First-principles data

Compound; Symmetry; System; Theory; Remark; Result; measured
Si4C3Ge; P3m1; -; DFT (PBE); -; DOS near E_F (about ±0.2 eV) 0.218 states/eV per atom; -
NbMoN2; P-3m1; -; DFT (PBEsol); -; E_form -0.93 eV per atom; -
Si2GeO6; C2; -; DFT (PBEsol); -; atomic volume 13.1 Å³ per atom; -
trigonal MgPb₂S₂Se; P3̄m1; biaxial ε_∥ = +3%, (0001) plane; rev-vdW-DF2; doubtful; lowest zone-centre optic mode frequency (negative when imaginary) -254.3 cm^-1; -
monoclinic Sn₆C₅Ge; Cm; -; revTPSS; -; DOS near E_F (about ±0.4 eV) 0.086 states/eV per atom; -
tetragonal SrBaSbCl; P4/mmm; -; hybrid DFT (HSE06); -; theoretical direct gap E_g,dir 0.236 eV; -
orthorhombic NiPt₂Co; Pmmm; biaxial ε_∥ = -1.5%, (100) plane; revPBE; -; total magnetic moment per atom 0.81 μB per atom; -
NaFeMnO4; Imma; -; DFT (r2SCAN); -; theoretical gap between occupied and unoccupied bands at the sampled k-points (may overestimate the band gap, reported as 0 below 0.1 eV) 0.69 eV; -
HfZr6TiN8; P2/m; -1.5% uniaxial strain along [010]; DFT (PBEsol); -; "DOS near E_F (about ±0.4 eV) 0.324 states/eV per atom; energy difference ΔE with respect to the unstrained lattice 3.159 meV/atom; uniaxial tensile stress (negative in compression) -5.816 GPa"; -
rhombohedral ordered In₀.₅Al₀.₅Sb; R3m; -3% [0001] uniaxial strain; DFT (PBE); -; atomic volume 32.7 Å³ per atom; -
Fe5Co6Pt; Pmmm; -; DFT (LDA); -; theoretical E_g 0.00 eV; -
anti-CdCl2-type Cs2O; R-3m; -; DFT (r2SCAN); -; atomic volume 34.2 Å³ per atom; volume = 33.10 Å³/atom (diffraction)
orthorhombic ordered Ga₀.₅Al₀.₅N; Pmn2₁; -; SevenNet-l3i5+D3(BJ) (machine-learned potential); -; E_form -1.08 eV per atom; -
trigonal Al₃CoRu₂; P3̄m1; -; WC; -; DOS near E_F (about ±0.2 eV) 0.704 states/eV per atom; -
monoclinic TiBaO₃; Pm; biaxial ε_∥ = +1.5%, (001) plane; rigid-ion Morse (force field); doubtful; atomic volume 13.0 Å³ per atom; unstrained TiBaO3 (R3m): volume = 12.83 Å³/atom (diffraction)
tetragonal Sn₂RbCsBr₆; P4/mmm; -; PET-OMat-S (machine-learned potential); -; c44 4.06 GPa; -
beta-Sn; I4₁/amd; -; DFT (PBE); -; "DOS near E_F (about ±0.2 eV) 0.505 states/eV per atom; Fermi velocity averaged over the Fermi surface 12.35 10⁵ m/s; Drude ħω_p (rms average over x, y and z) 8.881 eV; Drude ħω_p (ab-plane component) 9.216 eV; c-axis Drude plasma frequency 8.170 eV; bulk resistivity × MFP, directional mean 8.420 10⁻¹⁶ Ω m²"; -
TaSbSe5; I4mm; -; DFT (PBEsol); -; atomic volume 44.6 Å³ per atom; -
tetragonal Al₂NiCo; P4/mmm; -; AM05; -; atomic volume 11.5 Å³ per atom; -
InAlP2; P-4m2; -3% uniaxial strain along [001], other dimensions held; GFN1-xTB (tight binding); -; lowest zone-centre optic mode frequency (negative when imaginary) 58.00 cm^-1; -
K5NBr2; P4/mmm; -; SevenNet-0 (machine-learned potential); without LO-TO splitting; ω_max(Γ) 170 cm^-1; -
SiCO4; Cmmm; -; mBJ; doubtful; harmonic average of the effective mass of holes over crystal directions 2.041 m_e; -
rhombohedral Nb₂CGe; R3̄m; -; SevenNet-0 (machine-learned potential); without LO-TO splitting; ω_max(Γ) 525 cm^-1; -
orthorhombic ordered GeS₀.₇₅Se₀.₂₅; Cmmm; -; PET-OMat-S (machine-learned potential); -; atomic volume 20.8 Å³ per atom; -